DFT results

* ordered InP<sub>0.4</sub>As<sub>0.2</sub>Sb<sub>0.4</sub> (space group R3m, No. 160): r2SCAN+rVV10 (remark: doubtful: it includes the strain energy of another functional's geometry) heat of formation -0.2 eV per atom
* Cd2Zn5STe6 (space group R3m), Ga substituting for Zn (site 2 of 5), 20% Ga: PBE+U (remark: doubtful) total spin moment per cell 0.113 μ_B, maximum site-projected spin moment 0.035 μ_B
* ordered BiSbSe<sub>0.5</sub>Te<sub>2.5</sub>, isolated sheet: PBEsol (remark: doubtful) CBM depth below vacuum 4.3 eV
* (100) CoFe surface (space group Cmmm, No. 65), 9.9 Å film: EAM (force field) surface energy σ 2.0 J m⁻²
* (100) monoclinic tungsten diphosphide surface, 7.4 Å film: PBEsol work function 4.7 eV
* TaNbW<sub>2</sub>CN<sub>3</sub> (space group P4mm, No. 99): PBE electronic DOS in a window of about ±0.4 eV centered on the Fermi energy 0.370 states/eV per atom
* ScNbSe4 (space group P2/m), sheet, 1 layer: PBE+D3(BJ) cleavage energy E<sub>cl</sub> 0.5 J m⁻²
* NbS<sub>2</sub>Cl<sub>2</sub> (space group C2/m, No. 12), V<sub>S</sub><sup>0</sup> center (site 1 of 2), 30-atom cell: PBE+D3(BJ) maximum host-atom displacement 1.086 Å
* (110) L10 PdPt surface, 17.5 Å film: r2SCAN+rVV10 (remark: doubtful: it includes the strain energy of another functional's geometry) surface energy σ 2.2 J m⁻²
* ordered Hg<sub>0.4</sub>Zn<sub>0.6</sub>S<sub>0.8</sub>Se<sub>0.2</sub> (space group R3m, No. 160): PET-OMAD-S (machine-learned potential) V/N 22 Å3/atom
* CdMnBr<sub>2</sub>Cl<sub>2</sub>, isolated sheet: WC ionization potential 6.1 eV
* Ba2SnO4 (space group I4/mmm), (001) surface, 13.4 Å film: HSE06@PBE computed band gap E<sub>g</sub> 3.7 eV
* Ga2AlP3 (space group Imm2), (100) surface, 7.7 Å film: PBE ionization potential 5.4 eV
* (10-10) Mg<sub>5</sub>In surface (space group P-62m, No. 189), 19.2 Å film: r2SCAN (remark: doubtful: it includes the strain energy of another functional's geometry) surface energy σ 0.8 J m⁻²
* Hf<sub>2</sub>SnS<sub>6</sub> (space group P-3m1, No. 164), Cl<sub>S</sub> center (site 3 of 3), 1 in 24: PBE+D3(BJ) (remark: doubtful) total spin moment per cell 0.161 μ_B, maximum site-projected spin moment 0.024 μ_B
* rock-salt HfC (space group Fm-3m), (001) surface, 11.5 Å film: LDA electronic DOS in a window of about ±0.2 eV centered on the Fermi energy 0.153 states/eV per atom
* C54 TiSi2 (space group Fddd): PBE electronic DOS in a window of about ±0.2 eV centered on the Fermi energy 0.358 states/eV per atom
* HfZrNbS6 (space group Cm), sheet, 1 layer: PBE+D3(BJ) work function 5.4 eV
* (0001) hexagonal close-packed lutetium surface, 13.7 Å film: PBE surface energy σ 1.2 J m⁻²
* NiAl (space group P6/mmm), (10-11) surface, 4.8 Å film: PBE work function 3.9 eV; vs measured: NiAl (Pm-3m): work function 4.8 eV (single crystal, (110) face)
* (100) trirutile-type MgBi<sub>2</sub>O<sub>6</sub> surface, 4.9 Å film: PBEsol surface energy σ 1.1 J m⁻²
* ordered W<sub>0.5</sub>Mo<sub>0.5</sub>S<sub>1.5</sub>Te<sub>0.5</sub> (space group Pm, No. 6): r2SCAN+rVV10 (remark: doubtful) average electron effective mass 0.67 m_e
* CdAl<sub>2</sub>SnO<sub>6</sub> (space group P-3m1, No. 164), V<sub>O</sub><sup>0</sup> center (next to 1 Al), 30-atom cell, from the pure elements: PBEsol (remark: doubtful: it includes the strain energy of another functional's geometry) E<sub>f</sub> 1.8 eV
* (010) ordered NbAs<sub>1.5</sub>P<sub>0.5</sub> surface (space group Cm, No. 8), 10.0 Å film: r2SCAN work function 4.5 eV
* ZrIrNi<sub>2</sub>Si<sub>4</sub> (space group Pm, No. 6): PBE (remark: doubtful: it includes the strain energy of another functional's geometry) heat of formation -0.5 eV per atom
* (001) monoclinic hafnium oxide surface (space group P2<sub>1</sub>/c, No. 14), 7.9 Å film: PBE CBM depth below vacuum 2.9 eV; vs measured: HfO2 (phase not stated): electron affinity 2.7 eV
* In2Ga3AlSbAs5 (space group Cm): r2SCAN+D4 (remark: doubtful: it includes the strain energy of another functional's geometry) ΔE<sub>mix</sub> vs. Cm In<sub>2</sub>Ga<sub>3</sub>AlAs<sub>6</sub> and Cm In<sub>2</sub>Ga<sub>3</sub>AlSb<sub>6</sub> 31.63 meV atom⁻¹
* Zr3SiO8 (space group P-43m), neutral O vacancy (4-fold site), 48-atom cell, from the pure elements: PBEsol E<sub>f</sub> 6.0 eV
* (11-20) wurtzite gallium arsenide surface (space group P6<sub>3</sub>mc, No. 186), 8.0 Å film: PBEsol CBM depth below vacuum 3.8 eV; vs measured: GaAs (F-43m): electron affinity 4.07 eV (p-type)
* (001) Ni<sub>2</sub>Cu<sub>3</sub> surface (space group Immm, No. 71), 6.2 Å film: vdW-DF-C09 surface energy σ 2.6 J m⁻²
* Mg5ZnO6 (space group C2/m), neutral O vacancy (next to 6 Mg), 24-atom cell, from the pure elements: PBE E<sub>f</sub> 6.7 eV
* PtSe<sub>2</sub> (platinum diselenide), Sb<sub>Se</sub> center in a sheet, 12.5% Sb: LDA electronic DOS in a window of about ±0.4 eV centered on the Fermi energy 0.381 states/eV per atom